At the PBEsol level, Cd3 Mg1 S2 Se2 (space group R3m, rhombohedral) (2/2 SL) shows a V/N of 25.9 Å³ per atom.

According to HSE06, Ca1 O6 Sr1 Ti2 (space group P4/mmm, tetragonal) (2/2 SL) has a V/N of 11.6 Å³ per atom.

According to SevenNet-l3i5 (machine-learned potential), P1 Ru1 S1 (space group P2_1/c, monoclinic) has a V/N of 15.2 Å³ per atom.

At the PBEsol level, Ge1 Ir1 (space group Pnma, orthorhombic) shows a V/N of 15.5 Å³ per atom. When it is measured, the volume is 15.37 Å³/atom (diffraction).